{"compound": "Ti3Ga", "space_group": "Pm-3n", "method": "HISS", "V/N [Å³/atom]": 16.2, "measured": "Ti3Ga (P63/mmc): volume 16.54 Å³/atom (diffraction)"}
{"compound": "Fr2RbH3", "space_group": "I4/mmm", "method": "PET-MAD-S 1.6 (machine-learned potential)", "V/N [Å³/atom]": 31.7}
{"compound": "NaPbIrH6", "space_group": "P3m1", "method": "r²SCAN", "V/N [Å³/atom]": 11.8}
{"compound": "Rb4BeP2", "space_group": "R-3m", "method": "r²SCAN", "V/N [Å³/atom]": 36.3}
{"compound": "Ir4Pd", "space_group": "I4/m", "method": "GGA-PBEsol", "V/N [Å³/atom]": 14.1}
{"compound": "ordered Mg0.5Cd0.5Se", "space_group": "P-4m2", "system": "(001)-plane biaxial strain: -2.4%", "method": "WC", "V/N [Å³/atom]": 26.7}
{"compound": "ordered In0.25Ga0.25Al0.5P", "space_group": "P-42m", "system": "+0.8% uniaxial strain parallel to [001]", "method": "r²SCAN", "V/N [Å³/atom]": 21.7}
{"compound": "In2PbCl2Br2", "space_group": "C2/m", "method": "r2SCAN+rVV10", "V/N [Å³/atom]": 32.8}